DFT results

At the revPBE level, TaBaS3 [P63/mmc, no. 194] shows a density of states within about 0.2 eV of the Fermi level of 0.315 states/eV per atom, a shear modulus (Hill average) of 11.73 GPa, a Young's modulus (Hill average) of 32.42 GPa, an elastic constant C11 of 74.35 GPa, an elastic constant C12 of 29.30 GPa and an elastic constant C13 of 19.08 GPa.
At the PBE+D4 level, CuAu-ordered GaAlN2 [P-4m2, no. 115] shows a lowest optical phonon at the zone centre (negative if imaginary) of 253.8 cm⁻¹.
According to SevenNet-l3i5 (machine-learned potential), PtNi3PbSi [P3m1] has a lowest optical phonon at the zone centre (negative if imaginary) of 15.08 cm⁻¹.
At the DFT-PBE level, CoFe4 [Fmmm, no. 69] (uniaxially strained by -2% along [010]) shows a volume of 11 Å³ per atom.
According to DFT-PBEsol, MgP2O6 [P42/mnm] has a density of 4.168 g/cm³, a mean distance to the nearest neighbour of 1.738 Å, a lattice constant a of 4.243 Å, a lattice constant c of 8.064 Å and a mean distance from the P site to its 6 nearest neighbours of 1.735 Å. Experiment gives MgP2O6 (amorphous) a density of 2.43 g/cm³ (melt-quenched glass).
At the DFT (LDA) level, alpha-Li3Sb shows a mean electron effective mass of 0.27 electron masses.
According to DFT (LDA), ZnSn2CuO4 [P4mm, no. 99] (P = 8 GPa) has a density of states within about 0.2 eV of the Fermi level of 0.215 states/eV per atom.
According to DFT (LDA), In2Al2N3Sb [P3m1] (at 0.5 GPa) has a density of states within about 0.2 eV of the Fermi level of 0.151 states/eV per atom.
According to DFT-PBEsol, Nb7MoN8 [Pmm2] (+2.4% biaxial strain in the (010) plane) has a density of states within about 0.4 eV of the Fermi level of 0.271 states/eV per atom, an energy relative to the unstrained cell of 25.46 meV/atom and a mean in-plane stress, positive in tension of 15.91 GPa.
At the BLYP level, a 2D sheet of GaIn3Te4 (biaxially strained in plane by +1.5%) (remark: doubtful) shows a hole mass (harmonic mean over directions) of 2.170 m_e.
At the DFT-PBEsol level, LaAuH4 [Cmmm, no. 65] (P = 4.5 GPa) shows a density of states within about 0.2 eV of the Fermi level of 0.096 states/eV per atom.
At the DFT (r2SCAN) level, Ta2CN [Imm2] (Imm2 order with 62% unlike pairs) shows a density of states within about 0.4 eV of the Fermi level of 0.498 states/eV per atom.
According to DFT (LDA), Cd2SrSb2 [P-3m1, no. 164] has a lowest optical phonon at the zone centre (negative if imaginary) of 48.67 cm⁻¹.
At the DFT (r2SCAN) level, PtRb2I6 [Fm-3m, no. 225] ((001)-plane biaxial strain: +3%) shows a theoretical smallest direct gap of 0.621 eV. Experiment gives unstrained PtRb2I6 (Fm-3m) a band gap of 1.33 eV (powder).
At the GFN1-xTB (tight binding) level, wurtzite InN [P63mc] (-1.5% uniaxial strain along [0001]) (remark: without LO-TO splitting) shows a highest zone-center phonon frequency of 434 cm⁻¹. Measurements on InN (F-43m) find a highest zone-centre phonon of 457 cm⁻¹ (film, Raman scattering).
According to DFT-PBEsol, a sheet of TiSTe (+3% uniaxial strain along a shortest lattice vector) (remark: doubtful) has a density of states within about 0.2 eV of the Fermi level of 0.332 states/eV per atom.
According to GFN1-xTB (tight binding), WSe3 [P4/ncc] (-1.5% biaxial strain in the (001) plane) (remark: doubtful: it relaxed to a cell whose proportions differ from the given one's by over 8%) has a volume of 26 Å³ per atom.
According to SevenNet-l3i5 (machine-learned potential), NaInSnO4 [Pmc21] has a shear modulus (Hill average) of 48.04 GPa, a Young's modulus (Hill average) of 120.3 GPa, a Poisson's ratio (Hill average) of 0.252, a longitudinal speed of sound in a polycrystal of 5.001 km/s, a transverse speed of sound in a polycrystal of 2.881 km/s and an elastic Debye temperature of 403.7 K.
According to DFT-PBE, SnCO4 [Cc] has a bulk modulus of 43 GPa.
According to DFT-PBEsol, Sn3Sr2BaO9 [P-3m1, no. 164] has a mean electron effective mass of 0.18 electron masses.
At the DFT-PBE level, 2H-InAgO2 (remark: without LO-TO splitting) shows a highest zone-center phonon frequency of 606 cm⁻¹. Measurements on InAgO2 (3-layer polytype, R-3m) find a highest zone-centre phonon of 614 cm⁻¹ (powder, Raman).
At the GFN1-xTB (tight binding) level, W2SSe3 [P3m1, no. 156] shows a volume of 18 Å³ per atom.
According to r2SCAN+rVV10, La2Se3 [R-3m] (remark: doubtful: it includes the strain energy of another functional's geometry) has a formation energy of -2.2 eV per atom. Measurements on La2Se3 (I-43d) find a formation enthalpy of -223 kcal/mol (298 K).
According to MACE-MPA-0 (machine-learned potential), HfSiC2 [R3m, no. 160] has a formation energy of 0.1 eV per atom.
According to DFT-PBEsol, NbMo2 [P-3m1] (on the lattice of WMo2) has a density of states within about 0.2 eV of the Fermi level of 0.509 states/eV per atom and a mean Fermi velocity of 8.376 10⁵ m/s.
At the GFN1-xTB (tight binding) level, CuPt-ordered GaAlAs2 [R3m] (+3% uniaxial strain along [0001]) (remark: without LO-TO splitting) shows a highest zone-center phonon frequency of 316 cm⁻¹.
At the DFT-PBE level, LaAsSe3 [P21/m] shows a formation energy of -1.0 eV per atom.
At the PBE+D3(BJ) level, hcp Mg ((10-10)-plane biaxial strain: +3%) (remark: doubtful) shows an energy relative to the unstrained cell of 8.250 meV/atom.
According to DFT-PBEsol, CuLaOSe [P4/nmm, no. 129] ((001)-plane biaxial strain: -0.8%) has a static dielectric constant of 20.
At the MACE-MPA-0 (machine-learned potential) level, AlB3N3As [Pmm2, no. 25] (remark: doubtful: it includes the strain energy of another functional's geometry) shows a formation energy of -0.4 eV per atom.
According to LDA+U, K2CrO4 [Cmcm] (on the lattice of Ag2CrO4) has a theoretical band gap of 3.1 eV.
At the DFT (r2SCAN) level, FeSb2S4 [Pnma] (at 9 GPa) (remark: doubtful) shows a theoretical smallest direct gap of 0.708 eV.